Calculated properties

1. Sn2TiBaO6 (P4mm), using the BaZrSn2O6 cell parameters: HSE06 theoretical energy gap 2.87 eV
2. C10H4N4S4 (P21/c), P = 6 GPa: DD-RSH-CAM theoretical energy gap 2.59 eV; vs experiment: C10H4N4S4 (P21/c) at ambient pressure: optical gap 2.61 eV (powder, diffuse reflectance)
3. Zr2PtS6 (P-31m), -1% biaxial strain in the (0001) plane: rev-vdW-DF2 theoretical energy gap 1.09 eV
4. RhV7 (I4/mmm): HSE06 theoretical energy gap 0.00 eV
5. Hg3Pb3S2Te4 (P3m1), using the Cd3Hg3S2Te4 cell parameters: sX-LDA theoretical energy gap 0.00 eV
6. ordered Hf0.25Zr0.25Ti0.5SSe (C2/m), P = 1 GPa: r²SCAN+SOC theoretical energy gap 0.00 eV
7. CoMnB2 (Pmc21), P = 4 GPa: LDA theoretical energy gap 0.00 eV
8. Cu5Nb3 (P4/mmm): PBEsol theoretical energy gap 0.00 eV